Q: What does HSE12s give for the Ta-W-Ti compound TaW2Ti (space group Pm)?
A: The calculated band gap Eg is 0.0 eV.

Q: What does optB88-vdW give for the Ti-Ru-Ag compound Ti4Ru3Ag (space group Pmmm)?
A: The calculated band gap Eg is 0.0 eV.

Experimentally, unstrained SiC (33R, R3m) has a band gap of 3.0 eV.
Task: estimate the HSE06 result for 33R-SiC (under biaxial strain of +3% in the (0001) plane).
Answer: calculated band gap Eg 2.7 eV

Task: estimate the DSH result for Ge4S5O3 (space group P1).
Answer: calculated band gap Eg 4.2 eV

Measurements on GaAl2N3 (alloy, P63mc) find a band gap of 4.87 eV (film, optical transmittance and reflectance).
Task: estimate the MN12-SX result for GaAl2N3 (space group Immm).
Answer: calculated band gap Eg 4.5 eV

Q: What does HSE06 give for Ti3N2 (space group R-3m) (on the lattice of Hf3N2)?
A: The calculated band gap Eg is 0.0 eV.

Q: What does r²SCAN give for Ag2TeI6 (space group R-3)?
A: The calculated band gap Eg is 1.5 eV.

Task: estimate the r2SCAN+D4 result for NiAs-type MgS (space group P6_3/mmc).
Answer: calculated band gap Eg 4.1 eV

Q: What does GLLB-SC give for CaAgRhH6 (space group F-43m) (+1.5% uniaxial strain along [001])?
A: The calculated band gap Eg is 4.1 eV.

Task: estimate the HSEsol+SOC result for HfPt2Zn (space group P4/mmm).
Answer: calculated band gap Eg 0.0 eV

As measured, SrAl2O4 (P21) has a band gap of 6.5 eV.
Task: estimate the r²SCAN result for the strontium aluminum oxide SrAl2O4 (space group Fd-3m).
Answer: calculated band gap Eg 4.0 eV

As measured, GeTe (R3m) has a band gap of 0.6 eV (distorted rock salt).
Q: What does GLLB-SC give for alpha-GeTe (space group R3m)?
A: The calculated band gap Eg is 0.9 eV.

Measurements on Al0.5In0.5P (alloy, F-43m) find a smallest direct gap of 2.69 eV (film, 5 K).
Q: What does DSH give for CuPt-ordered InAlP2 (space group R3m) (-3% biaxial strain in the (0001) plane)?
A: The calculated band gap Eg is 1.8 eV.

Q: What does HISS give for the Sr-Ti-Pt-Ga compound SrTiPt2Ga (space group I-4m2) (under biaxial strain of -0.5% in the (001) plane)?
A: The calculated band gap Eg is 0.0 eV.

Experiment gives AgNCO (Cmcm) an optical gap of 4.0 eV (optical).
Q: What does HSE06+D3 give for AgNCO (space group Cmcm) (remark: doubtful: it relaxed to a cell whose proportions differ from the given one's by over 8%)?
A: The calculated band gap Eg is 3.6 eV.

Q: What does r²SCAN give for AlB2PAs2 (space group Imm2) (+2% uniaxial strain along [010])?
A: The calculated band gap Eg is 1.0 eV.